Al9TaTi2 (Fmmm) / HSE06 / electronic DOS in a window of about ±0.4 eV centered on the Fermi energy 0.258 states/eV per atom
CoGaMnRu (F-43m), (110)-oriented surface, 8.2 Å thick film / r2SCAN / surface formation energy 2.02 J m-2
FePt5 (P-62m), (10-10)-oriented surface, 4.1 Å thick film / r2SCAN / surface formation energy 2.13 J m-2
HfTiPd4Al2 (P-6m2), Ge substituting for Al, 1 in 8 / PBEsol / substitution energy 0.31 eV
Mo3W4 (C2/m) / r2SCAN / electronic DOS in a window of about ±0.4 eV centered on the Fermi energy 0.497 states/eV per atom
AlBLi2Se4 (C2) / evGW0@r²SCAN / computed bandgap 3.95 eV
Al5NiRh6 (Cmmm) / SevenNet-l3i5 (machine-learned potential) / lowest zone-center optical phonon frequency (negative if imaginary) 97.92 cm^-1
IrPt3Sb8 (R-3), neutral He interstitial defect, 24-atom supercell, referenced to the pure elements / rMS-RPBEl (remark: doubtful: it includes the strain energy of another functional's geometry) / formation enthalpy 2.30 eV
Y3ZnGa2 (P4/mmm), (110) surface, 9.9 Å film / r2SCAN / electronic DOS in a window of about ±0.2 eV centered on the Fermi energy 0.630 states/eV per atom
CV2 (P-3m1) / PBEsol / average volume per atom 10.6 Å³ per atom [measured: CV2 (Pbcn): volume = 10.99 Å³/atom (diffraction)]
Al4InP5 (I-4), (100)-oriented surface, 8.8 Å thick film / rMS-RPBEl / computed bandgap 0.69 eV
Zr3Fe3NiGe2 (P31m), Al substituting for Ge, 1 in 6 / r2SCAN / electronic DOS in a window of about ±0.4 eV centered on the Fermi energy 0.664 states/eV per atom / spin polarization P close to the Fermi level -26.65 % / total magnetic moment per cell 21.8 μ_B / maximum local spin moment 2.874 μ_B